Simulation summary

formula & symmetry & system & method & remark & result & lab value \\
\hline
Ta3V3B4 & P2/m & neutral B vacancy (site 1 of 2), 30-atom cell & DFT (PBEsol) & - & density of states within about 0.4 eV of the Fermi energy 0.453 states/eV per atom & - \\
S2 Se2 Ti1 Zr1 & P3m1 & P incorporated on the S sublattice (site 3 of 4), site fraction 1/12 & r2SCAN+rVV10 & - & density of states within about 0.4 eV of the Fermi energy 0.253 states/eV per atom & - \\
O4 Si1 Sn1 & Pmn2$_{1}$ & - & DFT-LDA & - & average volume per atom 9.6 Å3/atom & - \\
Ti & P6/mmm & (0001) surface, 13.2 Å film & DFT (PBE) & - & mean nearest-neighbour distance 2.703 Å; slab thickness d between the centres of the outermost atoms 11.01 Å; smallest interatomic separation 2.640 Å & - \\
Mg2SnSiN4 & I-4 & - & PET-OMat-S (machine-learned potential) & - & VRH shear modulus G 75.22 GPa; VRH Young's modulus 191.5 GPa; elastic tensor component C$_{11}$ 215.7 GPa; elastic tensor component C$_{12}$ 89.50 GPa; elastic tensor component C$_{13}$ 119.3 GPa; elastic tensor component C$_{33}$ 178.8 GPa & - \\
Si2 Zr1 & Fddd & - & PET-OMAD-S (machine-learned potential) & - & ΔE$_{f}$ -0.66 eV/atom & Si2 Zr1 (Cmcm): formation enthalpy -162 kJ/mol \\
(11$\bar{2}$0)-oriented Ag1 Al1 surface & P$\bar{6}$m2 & 8.9 Å thick & PBE+D3(BJ) & - & electron work function 4.08 eV & - \\
(11$\bar{2}$0)-oriented wurtzite AlN surface & P6$_{3}$mc & 4.7 Å thick & DFT (PBEsol) & - & specific surface energy 2.51 J m⁻² & - \\
(11$\bar{2}$0)-oriented Cd1 Mg1 Te2 surface & P3m1 & 9.1 Å thick & PBE+D3(BJ) & - & calculated VBM–CBM gap 2.11 eV & - \\
Ga2 Li1 Ni1 & Fm$\bar{3}$m & Ru incorporated on the Ni sublattice, site fraction 1/8 & PET-OMat-S (machine-learned potential) & - & substitution energy 0.17 eV & - \\
(110)-oriented NaCl-type CaSe surface & - & 10.4 Å thick & DFT (PBEsol) & - & E$_{vac}$ − E$_{CBM}$ 2.65 eV & CaSe (Fm-3m): electron affinity 2.32 eV (temperature dependence of conductivity and thermionic emission) \\
(111)-oriented Cu3Au-type MnPt$_{3}$ surface & - & 6.7 Å thick & PW91 & - & electron work function 5.27 eV & - \\
RuNi3 & Pmmn & (100) surface, 8.2 Å film & optB88-vdW & doubtful: it includes the strain energy of another functional's geometry & specific surface energy 2.28 J m⁻² & - \\
Cd1 Ge2 Li2 Sn1 & R3m & neutral antisite Ge on the Sn sublattice, 24-atom supercell & DFT (PBEsol) & - & density of states within about 0.4 eV of the Fermi energy 0.203 states/eV per atom & - \\
(100)-oriented epsilon-Ag$_{3}$Sn surface & Pmmn & 9.8 Å thick & DFT (PBE) & - & mean nearest-neighbour distance 2.963 Å; slab thickness d between the centres of the outermost atoms 7.404 Å; smallest interatomic separation 2.941 Å & - \\
Ga1 In1 Se2 & P6$_{3}$mc & - & optB86b-vdW & - & calculated VBM–CBM gap 0.35 eV & - \\